RbO4I (space group #216) by PBE0 -> calculated Eg 4.61 eV
Ag2Al2Se3Te (space group #5) by PET-MAD-S 1.6+D3(BJ) (machine-learned potential) -> incompressibility 54 GPa
NaLiB2F8 (space group Amm2), -0.5% biaxial strain in the (010) plane by DFT-PBEsol -> me* 0.67 m_0
Hf2ZrNbO8 (space group #25), under uniaxial strain of +2% in the [100] direction by PET-OMAD-S (machine-learned potential) -> V/N 10.9 Å³/atom
Sr2ZrHfO6 (space group #87) by DFT-PBEsol -> theoretical density 6.605 g/cm³, mean NN distance 2.175 angstrom, a 5.726 angstrom, unit-cell edge length c 8.297 angstrom, minimum distance from Zr to any other atom 2.081 angstrom
Hf3V2N5 (space group R-3m), +1% uniaxial strain along [0001] by DFT-PBE -> a 3.134 angstrom, unit-cell edge length c 37.47 angstrom, theoretical density 11.06 g/cm³, mean NN distance 2.182 angstrom, shortest bond length from V to its first coordination sphere 2.074 angstrom, maximum distance from V to its first-shell neighbors 2.206 angstrom
Ga3P2As (space group #156), under uniaxial strain of +2.25% in the [0001] direction by GW (G0W0 from PBE) -> calculated Eg 1.73 eV
Li2BiH5 (space group #87) by DFT (LDA) (remark: doubtful: the cell's symmetry or starting geometry may have kept it from a lower structure) -> softest optical mode frequency at q = 0 (negative if unstable) -2095 cm⁻¹
AgCuCr2O4 (space group #12), strained +6.75% in shear between [100] and [010] by r²SCAN0 -> largest local magnetic moment (spin contribution) 2.914 μB
AgCuHgI4 (space group P222) by vdW-DF -> harmonic mean of the directional hole effective masses 0.641 m_0
ordered Mg0.6Zn0.4O (space group #166), strained +3.38% in shear between [1-100] and [11-20] by DFT-PBEsol -> mean NN distance 2.094 angstrom, shortest bond length from Mg to its first coordination sphere 2.083 angstrom, maximum distance from Mg to its first-shell neighbors 2.139 angstrom
MnBr2 (space group #164) by rev-vdW-DF2 (remark: not the ground state) -> largest local magnetic moment (spin contribution) 4.404 μB [measured: ordered moment = 5 μB (CdI2 type, for Mn)]
H2ZnO2, freestanding sheet, isotropic in-plane strain of +1% by PBE+D3 (remark: without LO-TO splitting) -> top zone-centre optical mode 3687 cm⁻¹
Fe7Ni (space group #65) by DFT-PBE -> DOS near EF (about ±0.2 eV) 0.999 states/eV per atom, spin polarisation in the vicinity of the Fermi level 13.40 %, largest local magnetic moment (spin contribution) 2.485 μB
CaSn (space group #63) by rSCAN (remark: doubtful: it includes the strain energy of another functional's geometry) -> formation energy from the elements -0.74 eV atom⁻¹ [measured: formation enthalpy = -38 kcal/mol, or -0.824 eV/atom (298 K)]
YScAl2O6 (space group I-42m) by DFT-PBE -> calculated direct band gap 3.036 eV
MgCdGe2P4 (space group #82), +2.4% isotropic strain within the (001) plane by HSE06@PBE -> calculated direct band gap 1.880 eV
ordered Zr0.5Hf0.5O2 (space group #115), at a pressure of 3 GPa by DFT-PBE -> a 3.590 angstrom, unit-cell edge length c 5.208 angstrom, theoretical density 8.253 g/cm³, mean NN distance 2.071 angstrom, shortest bond length from Zr to its first coordination sphere 2.076 angstrom, maximum distance from Zr to its first-shell neighbors 2.076 angstrom
Cd6B2C3O3 (space group #25) by DFT-r2SCAN -> DOS near EF (about ±0.4 eV) 0.181 states/eV per atom
YSc2N3 (space group #164) by DFT-r2SCAN -> formation energy from the elements -2.10 eV atom⁻¹
HfVS4, sheet, -0.8% uniaxial strain in its plane, at right angles to a shortest lattice vector by MACE-MPA-0 (machine-learned potential) -> strain energy Es 0.460 meV/atom, in-plane uniaxial stress (+ tensile, − compressive) -0.537 N/m
ScYTi2O6 (space group #155), at a pressure of 4.5 GPa by DFT-PBEsol -> V/N 10.7 Å³/atom
MgLu (space group Pm-3m) by rev-vdW-DF2 -> V/N 25.1 Å³/atom [measured: volume = 25.33 Å³/atom (diffraction)]
W2SeTe3 (space group Imm2) by rev-vdW-DF2 (remark: doubtful) -> me* 0.46 m_0
K4Co7Pb2 (space group R-3m) by DFT-PBE -> V/N 25.9 Å³/atom
Ru2NbVN4 (space group #8), +2.4% isotropic strain within the (001) plane by rev-vdW-DF2 -> DOS near EF (about ±0.2 eV) 0.563 states/eV per atom
CsRbLi4Cl6 (space group #12) by DFT-PBE -> V/N 24.5 Å³/atom
Nb4CN2 (space group #139), +1.5% isotropic strain within the (001) plane by PET-OMAD-S (machine-learned potential) -> V/N 12.1 Å³/atom
BiSb3S6, freestanding sheet by DFT (LDA) (remark: doubtful) -> ionization potential 6.24 eV
Li2I3 (space group #167) by DFT-PBEsol -> formation energy from the elements -1.03 eV atom⁻¹
CdZnTe2 (space group R3m) by HSE06@PBE -> calculated direct band gap 1.445 eV
HfZr2VS8 (space group #38) by DFT-PBEsol -> formation energy from the elements -1.27 eV atom⁻¹